First-principles data

DFT-LDA gives NaNGeO (space group R3m) a volume per atom of 16.2 Å³/atom.
In experiments on Au (Fm-3m), the volume is 16.88 Å³/atom (293 K, diffraction). PW91 gives bcc Au a volume per atom of 17.9 Å³/atom.